First-principles data

Task: estimate the GGA-PBE result for a (11-20) slab of rhombohedral Cd5STe4 in #160 (6.7-Å-thick slab).
Answer: ionization potential 4.97 eV

Q: What does GGA-PBEsol give for a two-dimensional crystal of PdPtSe2S2?
A: The ionization potential is 5.34 eV.

Q: What does DFT-LDA give for a (001) slab of rocksalt CdS (10.8-Å-thick slab)?
A: The ionization potential is 5.32 eV.
As measured, CdS (P63mc) has an ionisation energy of 7.21 eV.

Q: What does GGA-PBEsol give for a (11-20) slab of wurtzite SiGe (hydrogen-terminated film, 3.9 Å thick)?
A: The ionization potential is 5.52 eV.

Q: What does GGA-PBEsol give for the (11-20) surface of CdGeN2 in P3m1 (8.2 Å film)?
A: The ionization potential is 5.06 eV.

Q: What does r²SCAN give for v_S⁰ (3-fold site) in a sheet of TiS3 (supercell size: 32 atoms) (remark: doubtful)?
A: The ionization potential is 5.86 eV.

Task: estimate the GGA-PBEsol result for a (110) slab of tetragonal SiO2 in #82 (18.8-Å-thick slab).
Answer: ionization potential 8.11 eV
Experiment gives SiO2 (amorphous) an ionisation energy of 9.4 eV.

Task: estimate the PBEsol+D3(BJ) result for a (110) slab of chalcopyrite CuInSe2 in #122 (8.3-Å-thick slab).
Answer: ionization potential 5.07 eV
In experiments on CuInSe2 (I-42d), the ionisation energy is 5.65 eV (single crystal, (011) face, photoelectron spectroscopy).